Computed values

| Formula | Symmetry | observed | Functional | Minimum direct band gap (evGW0) [eV] |
|---|---|---|---|---|
| CsYZnTe3 | Cmcm | - | evGW0 from r2SCAN | 2.95 |
| Mg2ZnSe2S | Cmc2_1 | - | evGW0 from r2SCAN | 4.46 |
| SrAl2Se4 | Cccm | - | evGW0 from r2SCAN | 5.00 |
| CaZn2P2 | P-3m1 | - | evGW0 from r2SCAN | 2.18 |
| α-germanium(II) selenide | - | smallest direct gap = 1.21 eV (orthorhombic layered, 300 K, photoreflectance) | evGW0 from r2SCAN | 1.57 |
| chalcopyrite cadmium silicon diarsenide | - | band gap = 1.55 eV (chalcopyrite) | evGW0 from r2SCAN | 1.55 |
| C3S | P6_3mc | - | evGW0 from r2SCAN | 5.57 |
| ZnAl4As4Se | R3m | - | evGW0 from r2SCAN | 2.86 |
| ZnInAsTe | Pmn2_1 | - | evGW0 from r2SCAN | 1.40 |
| chalcopyrite BeSiAs2 | I-42d | - | evGW0 from r2SCAN | 2.00 |
| SrAs2O6 | P-31m | - | evGW0 from r2SCAN | 7.28 |
| CaO3 | Aea2 | - | evGW0 from r2SCAN | 6.59 |
| In2GeS | I-42d | - | evGW0 from r2SCAN | 0.58 |
| Mg4ZnSe5 | Cmc21 | - | evGW0 from r2SCAN | 4.38 |
| zinc carbodiimide | I-42d | - | evGW0 from r2SCAN | 6.37 |
| MgInGaS4 | I-4 | - | evGW0 from r2SCAN | 4.08 |